With BLYP, we obtain for TaRu3RhAl3 (No. 38) an average volume per atom of 14.7 Å^3/atom.
Calculations on LiScSTe (No. 9) with vdW-DF3-opt1 yield an average volume per atom of 27.0 Å^3/atom.
With PBEsol, we obtain for ScCuSi (No. 194) (-1.6% biaxial strain parallel to (0001)) an average volume per atom of 15.2 Å^3/atom.
With PET-OMAD-S (machine-learned potential), we obtain for orthorhombic NiGe (No. 62) an average volume per atom of 13.1 Å^3/atom. Experiment gives NiGe (Pnma) a volume of 13.40 Å³/atom (diffraction).
Calculations on ordered GaAs0.5Sb0.5 (No. 156) (pressurized to 8 GPa) with PBEsol yield an average volume per atom of 23.0 Å^3/atom.
Calculations on MoB (No. 141) (+1.6% biaxial strain parallel to (100)) with LDA yield an average volume per atom of 10.2 Å^3/atom. In experiments on unstrained MoB (I41/amd), the volume is 10.23 Å³/atom (diffraction).
With EAM (force field), we obtain for Ti2CuAg3 (P-6m2) (-0.75% biaxial strain in the (11-20) plane) an average volume per atom of 16.9 Å^3/atom.
Calculations on TaAgCu4 (No. 216) with r²SCAN+rVV10 yield an average volume per atom of 13.0 Å^3/atom.
Calculations on HfNb3CN3 (No. 156) with r²SCAN+SOC yield an average volume per atom of 11.0 Å^3/atom.
With vdW-DF3-opt1, we obtain for CsTlY2Se4 (No. 187) an average volume per atom of 29.6 Å^3/atom.
With PET-OMat-S (machine-learned potential), we obtain for YScAg4 (No. 65) an average volume per atom of 20.4 Å^3/atom.
Calculations on Cu3InSb (No. 187) with MACE-MPA-0 (machine-learned potential) yield an average volume per atom of 18.0 Å^3/atom.